DFT results

[GFN1-xTB (tight binding)] Pd7Ti (No. 225): polycrystalline shear modulus in the Voigt-Reuss-Hill approximation = 39.43 GPa, VRH Young's modulus = 108.6 GPa, elastic stiffness coefficient c11 = 177.5 GPa, elastic stiffness coefficient c12 = 132.1 GPa, elastic stiffness coefficient c44 = 57.00 GPa, Poisson's ratio (Voigt–Reuss–Hill average) = 0.377
[r2SCANh] RbAgS (P-6m2): cell volume per atom = 27 Å³/atom
[SOGGA] LiNaO (No. 216) (remark: without LO-TO splitting): highest-frequency Γ mode without LO–TO splitting = 370 cm-1
[PET-MAD-S 1.6 (machine-learned potential)] ZrO2 (P42/nmc), -2% biaxial strain in the (100) plane: isotropic average of the lattice thermal conductivity tensor at 300 K = 6.258 W m⁻¹ K⁻¹, κ_lat ⊥ c at 300 K = 6.972 W m⁻¹ K⁻¹, lattice thermal conductivity κL along c at 300 K = 4.828 W m⁻¹ K⁻¹, direction-averaged lattice contribution to the thermal conductivity at 300 K with every element isotopically pure = 6.284 W m⁻¹ K⁻¹; vs experiment: unstrained ZrO2 (P42/nmc): thermal conductivity = 2.3 W/(m K) (TZP ceramic); unstrained ZrO2 (tetragonal (Y-TZP), P42/nmc): thermal conductivity = 3 W/(m K) (ceramic, yttria-stabilised); unstrained ZrO2 (tetragonal, P42/nmc): thermal conductivity = 3 W/(m K) (ceramic, yttria-stabilised (Y-TZP))
[hybrid DFT (HSE06)] Mg2Ta2O7 (C2/m): calculated band gap = 5.5 eV
[PET-OMat-S (machine-learned potential)] Sc4AsSe3 (Cmmm): formation energy from the elements = -1.6 eV per atom
[r2SCAN+D3(BJ)] Sn2SSeTe2 (Pm): lowest zone-center optical phonon frequency (negative if imaginary) = 51.98 cm-1
[DFT (r2SCAN)] CdF6MgRb2 (No. 225), biaxially strained by +0.75% in the (001) plane: energy difference ΔE with respect to the unstrained lattice = 0.749 meV/atom, average in-plane stress (σxx + σyy)/2 (tensile > 0) = 1.046 GPa
[DFT (PBEsol)] Ba2CdO6Te (No. 148): calculated minimum direct band gap = 1.402 eV; vs experiment: Ba2CdO6Te (I4/m): band gap = 3.3 eV (powder, diffuse reflectance)
[hybrid DFT (HSE06)] CoIn5Lu (No. 123): lowest zone-center optical phonon frequency (negative if imaginary) = 71.61 cm-1
[DFT-LDA] AsBaHMg (No. 156) (remark: doubtful): me* = 0.28 m_0
[DFT (r2SCAN)] AlInN4Sc2 (No. 10): formation energy from the elements = -1.3 eV per atom
[DFT (PBEsol)] Mg5HgS2Se2Te2 (P1): polycrystalline shear modulus in the Voigt-Reuss-Hill approximation = 14.50 GPa, VRH Young's modulus = 39.36 GPa, Poisson's ratio (Voigt–Reuss–Hill average) = 0.357, aggregate compressional wave velocity VP = 4.022 km/s, transverse elastic wave velocity in the polycrystal = 1.894 km/s
[PBEsol+D3(BJ)] AsCsMg4P2 (No. 123): me* = 0.32 m_0
[rVV10] In2SnTe4 (No. 166): lowest zone-center optical phonon frequency (negative if imaginary) = -28.47 cm-1
[r2SCAN+rVV10] CuRh3 (No. 139): cell volume per atom = 13 Å³/atom
[DFT (r2SCAN)] chalcopyrite As2CdGe, under +2.4% shear between [001] and [110]: average nearest-neighbour interatomic distance = 2.490 Å, min. Ge–1NN distance = 2.435 Å, longest Ge bond length in the first coordination shell = 2.457 Å
[PBEsol+DMFT] CNb (No. 63), at the lattice parameters of NbB: largest long-lived d-shell local moment in the paramagnetic state = 0.030 Bohr magnetons, maximum short-time (τ = 0) d-shell moment = 1.662 Bohr magnetons, mass enhancement m*/m = 1.056
[PBEsol+DMFT] CrAl2 (P6/mmm): largest long-lived d-shell local moment in the paramagnetic state = 0.646 Bohr magnetons, maximum short-time (τ = 0) d-shell moment = 2.126 Bohr magnetons, mass enhancement m*/m = 1.579
[DFT (r2SCAN)] Cd2HgS2Se (No. 119): ρ = 5.869 g/cm3, average nearest-neighbour interatomic distance = 2.574 Å, lattice parameter a = 4.242 Å, c lattice constant = 17.88 Å, mean distance between the mercury site and the 4 closest atoms = 2.577 Å
[DFT-LDA] AuPtRhZr (No. 47) (remark: without LO-TO splitting): highest-frequency Γ mode without LO–TO splitting = 210 cm-1
[DFT (r2SCAN)] Ti2Cr2CN (Imma): electronic DOS in a window of about ±0.4 eV centered on the Fermi energy = 0.457 states/eV per atom, highest Γ-point phonon frequency of the simulation cell = 673.9 cm-1, mixing enthalpy with respect to P4/nmm TiCrN and P4/nmm TiCrC = -6.857 meV/atom
[r2SCAN+rVV10] As2CaMnRh (No. 22): calculated band gap = 0.0 eV
[r2SCAN+D3(BJ)] AlAsSeSi (No. 156): lattice parameter a = 3.711 Å, ρ = 3.637 g/cm3, average nearest-neighbour interatomic distance = 2.408 Å
[hybrid DFT (HSE06)] Cd3MgS3Se (No. 156), biaxially strained by +2.4% in the (0001) plane: calculated band gap = 2.1 eV
[DFT (PBEsol)] N4Ta2TiZr (No. 25): formation energy from the elements = -1.6 eV per atom
[DFT (PBEsol)] ScTi5W2Zn4 (No. 139): formation energy from the elements = -0.2 eV per atom
[PET-OMAD-S (machine-learned potential)] Cu2PbY (No. 225): aggregate compressional wave velocity VP = 3.507 km/s, transverse elastic wave velocity in the polycrystal = 1.698 km/s, Debye temperature from elastic constants = 215.0 K
[DFT (r2SCAN)] LT-Mo2O8Zr, -1% strain applied along the [010] axis: cell volume per atom = 18 Å³/atom; vs experiment: unstrained Mo2O8Zr (Pmn21): volume = 17.87 Å³/atom (diffraction)
[HSE12] Ca2Pt5AuAl4 (Cmmm) (remark: doubtful): electronic DOS in a window of about ±0.4 eV centered on the Fermi energy = 0.227 states/eV per atom
[DFT (r2SCAN)] ordered Hf0.5Zr0.5Mn2 (No. 216), +1% strain applied along the [110] axis (remark: doubtful): cell volume per atom = 15 Å³/atom
[DFT (PBEsol)] BaPdSi3 (No. 42): cell volume per atom = 19 Å³/atom